First-principles data

Within DFT (PBE), rock-salt zirconium nitride (001) (Fm-3m, no. 225) (11.5 Å thick) is found to have an electronic DOS in a window of about ±0.2 eV centered on the Fermi energy of 0.357 states/eV per atom.
A substitutional In impurity at the Sn site (In(Sn)) in Sn2TiGeSe8 (P-4, no. 81) (1-in-4 replacement) was studied in PBEsol0 (remark: doubtful), where its total magnetization of the cell equals 0.500 μB and its largest local magnetic moment (spin contribution) equals 0.082 μB.
The (10-11) surface of TiO2 (P6222) (3.9 Å film) was studied in PBEsol+U, where its surface energy σ equals 0.54 J/m^2. Measurements on TiO2 (rutile, P42/mnm) find a mean surface energy of 2.2 J/m² (surface enthalpy).
Within hybrid DFT (HSE06), PbSnSTe (100) (Pmmn, no. 59) (8.7 Å thick) is found to have a conduction band minimum below the vacuum level of 3.50 eV.
A nanosheet of WMoO4 (Cm, no. 8) (2-layer slab) was studied in r2SCAN+D3(BJ), where its conduction band minimum below the vacuum level equals 5.50 eV.
Ba3SnO5 (I4/mcm, no. 140) was studied in MACE-MPA-0+D3(BJ) (machine-learned potential), where its average volume per atom equals 18.7 A^3/atom.
Within DFT (PBEsol), Zr5CN4 (100) (C2/m, no. 12) (9.3 Å thick) is found to have a vacuum work function of 3.70 eV.
Within DFT (PBEsol), the (11-20) surface of WMoC2 (P-6m2) (7.2 Å film) is found to have a surface energy σ of 3.95 J/m^2.
ZrGeTe4 (Cmc2_1, no. 36) was studied in SevenNet-l3i5 (machine-learned potential), where its average volume per atom equals 32.0 A^3/atom. As measured, ZrGeTe4 (Cmc21) has a volume of 29.04 Å³/atom (150 K, diffraction).
Within DFT (r2SCAN), InGa2As2Sb (11-20) (P3m1, no. 156) (4.3 Å thick) is found to have a surface energy σ of 0.37 J/m^2.
Within PW91, the (110) surface of CsCl-type RbBr (Pm-3m) (17.3 Å film) is found to have a calculated direct band gap of 3.784 eV. In experiments on bulk RbBr (Fm-3m), the band gap is 7.5 eV (at an uncertain temperature).
Cu5Zn2 (001) (C2/m, no. 12) (11.6 Å thick) was studied in DFT (PBEsol), where its average distance from each atom to its closest neighbor equals 2.483 angstrom, its slab thickness d between the centres of the outermost atoms equals 10.61 angstrom and its closest atom–atom distance equals 2.440 angstrom.
A substitutional Zr impurity at the Hf site (Zr(Hf)) in CdI2-type hafnium diselenide (1-in-9 replacement) was studied in PBE+D3(BJ), where its lattice parameter along the a axis equals 3.720 angstrom, its c-axis lattice parameter equals 6.079 angstrom, its average distance from the dopant site to its 6 nearest neighbors equals 2.683 angstrom and its atomic volume change ΔΩ/Ω0 equals -0.041 %.
RbNaClI (110) (P4mm, no. 99) (6.5 Å thick) was studied in PET-OMat-S (machine-learned potential), where its surface energy σ equals 0.09 J/m^2.
Within DFT (PBE), F substituting for N in Zr4C3N (R-3m) (1 in 4) is found to have an electronic DOS in a window of about ±0.4 eV centered on the Fermi energy of 0.238 states/eV per atom.
Within DFT (PBE), neutral interstitial Y (Y(i)) in Y2ScInN4 (I4/mmm, no. 139) (32-atom supercell) is found to have a maximum host-atom displacement of 0.862 angstrom.
Within DFT (PBE), a neutral Ni-on-Ta antisite in TiTaNi4 (F-43m) (24-atom cell) is found to have an electronic DOS in a window of about ±0.4 eV centered on the Fermi energy of 1.138 states/eV per atom.
Ni2Cu3 (001) (Immm, no. 71) (12.4 Å thick) was studied in revPBE (remark: doubtful), where its electronic DOS in a window of about ±0.2 eV centered on the Fermi energy equals 0.862 states/eV per atom.
Within hybrid DFT (HSE06), the (100) surface of HfTiO4 (I-4m2) (3.9 Å film) is found to have a calculated band-gap energy of 5.46 eV. In experiments on HfTiO4 (orthorhombic, Pbcn), the optical gap is 3.42 eV (film, as deposited, indirect allowed transition, XPS Hf:Ti 0.48:0.52, optical absorption).
Within PET-MAD-S 1.6 (machine-learned potential), Th2Al (101) (I4/mcm, no. 140) (9.0 Å thick) is found to have a surface energy σ of 1.26 J/m^2.
Within RPBE, Cs2AgInBr2Cl4 (I4/mmm) is found to have an average volume per atom of 33.8 A^3/atom.
TiCoSi (100) (Pnma, no. 62) (6.1 Å thick) was studied in DFT (PBEsol), where its vacuum work function equals 4.70 eV.
Within DFT-LDA, rutile-type zirconia (P4_2/mnm, no. 136) is found to have a calculated band-gap energy of 3.49 eV. Experimentally, ZrO2 (phase not stated) has a band gap of 5.8 eV.
Within DFT (PBEsol), a substitutional Al impurity at the Ge site (Al(Ge)) (next to 3 S and 3 Se) in Ge3SSeTe (P3m1, no. 156) (1-in-12 replacement) is found to have a lattice parameter along the a axis of 3.957 angstrom, a c-axis lattice parameter of 9.749 angstrom, an average distance from the dopant site to its 6 nearest neighbors of 2.598 angstrom and an atomic volume change ΔΩ/Ω0 of -1.401 %.